DFT results

| crystal | symmetry | case | method | remark | result | experiment |
|---|---|---|---|---|---|---|
| disilver sulfide | Cmcm, No. 63 | - | a calculation of effective masses (r2SCAN on HSE06's structure, without spin-orbit coupling) | - | average hole effective mass 0.78 mₑ; electron density-of-states effective mass 0.70 mₑ; lightest principal electron mass 0.42 mₑ; heaviest principal electron mass 0.65 mₑ; interband spacing to the next-higher band at the electron band edge 0.56 eV; DOS effective mass m<sub>d</sub>* for holes 0.87 mₑ | Ag2S (P21/c): electron mass 0.45 m_e; Ag2S (α, monoclinic, P21/c): hole mass 7.8 m_e (density-of-states) |
| calcium metaplumbate | Cmcm, No. 63 | temperature: 300 | Boltzmann equation in PET-MAD, on a structure that the potential relaxed and DFT didn't | - | average κ<sub>L</sub> at 300 K (MLIP, BTE) 6.36 W/m-K; largest eigenvalue of the κ<sub>l</sub> tensor at 300 K (MLIP + BTE) 9.75 W/m-K; lowest principal lattice thermal conductivity (LTC) at 300 K from a phonon BTE calculation with a machine learning potential (MLP) 3.72 W/m-K; highest-to-lowest directional ratio of lattice thermal conductivity κ<sub>l</sub> at 300 K obtained by solving the BTE with a machine learning potential (MLP) 2.62; isotopically pure mean κ<sub>L</sub> at 300 K (MLIP, BTE) 6.38 W/m-K; MLIP-BTE average phonon linewidth normalized by frequency at 300 K 2.8 % | - |
| Na<sub>2</sub>MgSiS<sub>4</sub> | C2, No. 5 | - | DD-r2SCANH | - | calculated electronic band gap 5.69 eV | - |
| Ba<sub>2</sub>O(O<sub>2</sub>) | P4mm, No. 99 | - | r2SCAN | - | volume 19.4 Å³/atom | - |
| Li<sub>2</sub>TlFeF<sub>6</sub> | R-3, No. 148 | - | r2SCAN+U | - | largest atomic magnetic moment 4.10 Bohr magnetons; saturation magnetisation μ_0M_s 0.00 T; energy change from FM to the most stable non-FM ordering -1 meV per magnetic atom | - |
| Sr<sub>3</sub>Ni<sub>6</sub>Zn<sub>2</sub>Ge | P-3m1, No. 164 | - | r2SCAN | - | flat-surface absorptance averaged over the solar spectrum 43 %; localised surface plasmon Q factor (−ε<sub>1</sub>/ε<sub>2</sub>) for 633 nm light 0.12; reflectance (633 nm) 48 %; daylight transmittance at a film thickness of 10 nm 34 %; ΔR between polarizations at 633 nm 16 points; imaginary part of the interband dielectric function averaged over 800–2500 nm 15.8 | - |
| AlSn<sub>4</sub>Ta<sub>3</sub>O<sub>13</sub> | P1, No. 1 | - | r2SCAN with independent particles and G0W0's gap, where absorption reaches 1 per μm | by direct transitions alone, 0.57 eV above the indirect gap | optical absorption edge taken at α = 1 μm⁻¹ 2.89 eV | - |
| Sc2OSI2 | P21/m | - | vdW-DF-cx | - | density 4.26 g/cm³; energy above the lowest-energy combination of other phases 55 meV/atom | - |